Calculated properties

Formula & Space group & Case & Theory & Remark & Theoretical min. direct gap [eV] & measured \\
\hline
ZrTiO4 & Cmmm & -0.8% biaxial strain in the (100) plane & HSE & - & 3.819 & unstrained ZrTiO4 (alloy, Pbcn): band gap 3.65 eV (diffuse reflectance at room temperature) \\
Cd1 S1 Se4 Zn4 & Imm2, orthorhombic & applied [001]–[100] shear of +1.2% & GLLB-SC & - & 2.192 & - \\
Bi3 Sb1 Se1 Te5 & Cm, monoclinic & - & PBE+D3(BJ)+SOC & doubtful: the gap is so narrow that the bands may be crossed or inverted & 0.031 & - \\
Ga4Se3Te3 & - & sheet, on the lattice of Sb4Se3Te3 & HSE & doubtful: a control may not isolate what it is meant to, or may not be quite as described & 0.946 & - \\
ordered W$_{0.75}$Mo$_{0.25}$O$_{3}$ & Pmm2, orthorhombic & - & HSE06@PBE & - & 2.007 & - \\
wurtzite AlAs & P63mc & - & HSE & - & 2.563 & AlAs (F-43m): smallest direct gap 3.02 eV \\
Li3N & P6/mmm & +3% biaxial strain in the (10-10) plane & GW (G₀W₀@PBE) & - & 1.758 & - \\
beta-SnSe & Cmcm & - & LDA & doubtful: the gap is so narrow that the bands may be crossed or inverted & 0.458 & SnSe (Pnma): smallest direct gap 1.3 eV \\
Ga1 O4 Ta1 & Cmc2$_{1}$, orthorhombic & (010)-plane biaxial strain: +2% & HSE06@PBE & - & 4.014 & - \\
Ge1 O8 Si2 Zr1 & C2, monoclinic & (100)-plane biaxial strain: -3% & HSE06@PBE & - & 6.356 & - \\
YCl3 & - & sheet, on the lattice of InCl3 & PBE0@PBE & - & 6.976 & - \\
In2SeS & R3m & - & GW (G₀W₀@PBE) & - & 1.142 & - \\
Ba1 K2 Si4 & Ima2, orthorhombic & (001)-plane biaxial strain: -0.75% & HSEsol & - & 1.851 & - \\
Bi1 Sb3 Se4 Te2 & Pm, monoclinic & - & GGA-PBEsol & - & 0.210 & - \\
Au1 Cu1 O8 Re2 & I-4, tetragonal & - & r²SCAN & - & 0.801 & - \\
YScGa4N6 & Cm & +1.6% biaxial strain in the (100) plane & B3LYP & - & 4.332 & - \\